* Ba₂HgMoO₆ (Fm3̄m, no. 225): vdW-DF3-opt1 lowest optical phonon at the zone centre (negative if imaginary) -133.6 cm⁻¹
* Cu3Au-type PtCu₃: PET-OMat-S (machine-learned potential) lowest optical phonon at the zone centre (negative if imaginary) 139.1 cm⁻¹
* chalcopyrite zinc tin arsenide, +2.4% uniaxial strain along [110]: r2SCAN50 theoretical smallest direct gap 2.556 eV; vs expt.: unstrained ZnSnAs2 (I-42d): band gap 0.7 eV
* WCo4Pd4 (Cm): r²SCAN theoretical band gap 0.00 eV
* WSBr₄ (tungsten thiotetrabromide) (P1̄, no. 2), on the lattice of WSCl4: r2SCAN+rVV10 onset of strong absorption (10 per μm) 1.523 eV, reflectance at 589 nm 31.68 %, refractive index at 589 nm 3.040, extinction coefficient at 589 nm 1.216, refractive index at 193 nm 1.849, extinction coefficient at 193 nm 1.062
* Co7In (Fm-3m): LDA density of states within about 0.2 eV of the Fermi level 1.600 states/eV per atom, spin polarisation near the Fermi level -69.27 %, largest spin moment on one atom 1.500 μB
* MgNi₂Al (P6₃/mmc, no. 194): GGA-PBEsol bulk modulus 106 GPa
* Y₆NbO₁₂ (R3̄, no. 148): r²SCAN lattice constant a 9.787 Å, lattice constant c 9.306 Å, density 5.281 g/cm³, mean distance to the nearest neighbour 2.129 Å
* ordered Al₀.₄Ga₀.₆P₀.₈As₀.₂ (R3m, no. 160): r2SCANh theoretical band gap 2.25 eV
* LiNbIrGa (F4̄3m, no. 216): GGA-PBEsol (remark: without LO-TO splitting) highest zone-center phonon 437 cm⁻¹
* Nb₅Co₂ (I4/mmm, no. 139): GGA-PBEsol volume 15.4 Å³ per atom
* ordered NbAs₀.₅P₀.₅ (Cm, no. 8), +3% uniaxial strain along [001], other dimensions held: r²SCAN mean distance to the nearest neighbour 2.586 Å, shortest distance from As to its first shell of neighbours 2.616 Å, longest distance from As to its first shell of neighbours 2.659 Å
* Ta2SnSe4 (Imm2), +3.6% biaxial strain in the (100) plane: r²SCAN longest distance from Sn to its first shell of neighbours 3.479 Å, strain normal to the (100) plane -0.980 %
* Ti₃Co₇ (C2/m, no. 12), at 10 GPa: GGA-PBEsol density of states within about 0.2 eV of the Fermi level 1.029 states/eV per atom
* Li2SrGeS3Se (Cm), on the lattice of Li2BaGeS3Se: SCAN theoretical band gap 2.36 eV
* SnGeTe₃ (P3̄1m, no. 162): rMS-RPBEl theoretical band gap 0.00 eV
* Zr₃TaC₂ (C2/m, no. 12): HSEsol+SOC density of states within about 0.4 eV of the Fermi level 0.461 states/eV per atom
* cubic nickel diphosphide: HSE03 theoretical band gap 0.00 eV; vs expt.: NiP2 (monoclinic, C2/c): band gap 0.5 eV (polycrystal, thermal gap extrapolated to 0 K, resistivity vs temperature)
* Ba₂MnP₂O₈ (C2/m, no. 12), -1.6% biaxial strain in the (001) plane: GAM largest spin moment on one atom 4.532 μB
* Ba₂CdN₂ (I4/mmm, no. 139), +0.5% uniaxial strain along [110]: HSE06@PBE theoretical band gap 1.12 eV
* CeIr₃B (Pm3̄m, no. 221): GGA-PBEsol spin polarisation near the Fermi level 38.54 %, largest spin moment on one atom 0.167 μB
* C₉H₉ClO₃ (P2₁, no. 4), at 0.5 GPa: r2SCAN+D3(BJ) theoretical smallest direct gap 3.385 eV
* Ru₃Ge (Pm3̄m, no. 221): HISS density of states within about 0.2 eV of the Fermi level 0.429 states/eV per atom, spin polarisation near the Fermi level -48.99 %, largest spin moment on one atom 1.488 μB
* V₃Ta₅ (P4/mmm, no. 123): r²SCAN (remark: doubtful: two programs disagree under PBEsol) reflectance at 589 nm 44.81 %, refractive index at 589 nm 2.880, extinction coefficient at 589 nm 2.412
* C₂Cl₃N (Cmc2₁, no. 36), at 3 GPa: TASK theoretical smallest direct gap 5.456 eV
* Pd6BiTe2 (I4mm): PET-MAD-S 1.6 (machine-learned potential) (remark: without LO-TO splitting) highest zone-center phonon 196 cm⁻¹
* Ag₅Au₂ (I4/mmm, no. 139): r2SCAN+D3(BJ) volume 16.9 Å³ per atom
* CdCr₂VO₆ (R3, no. 146): PBEsol+DMFT largest lasting moment of a d shell in the paramagnet 2.913 μB, largest instantaneous moment of a d shell 3.059 μB
* 3R-copper indium oxide, +2.25% shear strain between [0001] and [11-20]: r2SCAN+rVV10 electron effective mass 0.51 electron masses
* cubic strontium stannate (Pm3̄m, no. 221), +1.5% biaxial strain in the (111) plane: BLYP+D3(BJ) volume 14.3 Å³ per atom; vs expt.: unstrained SrSnO3 (Pnma): volume 13.13 Å³/atom (diffraction)
* BaMgAu2Zn (F222), F222 order: r²SCAN density 8.626 g/cm³, mean distance to the nearest neighbour 2.836 Å, lattice constant a 6.194 Å, lattice constant b 12.31 Å, lattice constant c 18.80 Å
* Fe3Pd4Si (I4/mmm): r²SCAN (remark: not the ground state) magnetic moment 0.00 μB per atom